First-principles data

At the r²SCAN level, SrBeSiO₄ (P6₃) shows a volume of 12.0 Å^3/atom.
At the r²SCAN level, Re₄Os₃Ir₃Al₁₀ (P4mm) shows a volume of 13.8 Å^3/atom.
According to r²SCAN+U, Cu₂CrO₅ (C2/c) has a volume of 11.4 Å^3/atom.
According to r²SCAN, LuCuAs₂ (P4/nmm) has a volume of 17.9 Å^3/atom.
At the r²SCAN level, TlAuSe2 (Pmmm) shows a volume of 28.7 Å^3/atom.
At the r²SCAN+rVV10 level, FeCrBr₆ (R3) shows a volume of 26.8 Å^3/atom.
According to r²SCAN, LuCuIn (P6̄2m) has a volume of 19.8 Å^3/atom.
At the r²SCAN level, Ce₃Ga₂B₁₂ (I4/mmm) shows a volume of 12.3 Å^3/atom.
At the r²SCAN level, PrMnCo₄ (P6₃/mmc) shows a volume of 15.0 Å^3/atom.
According to optB86b-vdW, ilmenite-type silver metaantimonate has a volume of 14.0 Å^3/atom. When AgSbO3 (Fd-3m) is measured, the volume is 13.44 Å³/atom (298 K, diffraction).
According to r²SCAN, Si (elemental silicon) (P2₁/m) has a volume of 21.1 Å^3/atom. In experiments on Si (Fd-3m), the volume is 20.02 Å³/atom (diffraction).
According to r²SCAN+rVV10, Lu3SeSF5 (P63mc) has a volume of 14.2 Å^3/atom.
According to r²SCAN+rVV10, Tl3Ti3I14 (P-1) has a volume of 37.7 Å^3/atom.
According to r²SCAN, LaOs2P2 (I4/mmm) has a volume of 18.0 Å^3/atom.
At the r²SCAN level, Cr3AlB2 (Pmm2) (no spin) shows a volume of 9.8 Å^3/atom.
According to HSEsol, Li₂CuP (P6₃/mmc) has a volume of 13.2 Å^3/atom. As measured, it has a volume of 13.67 Å³/atom (150 K, diffraction).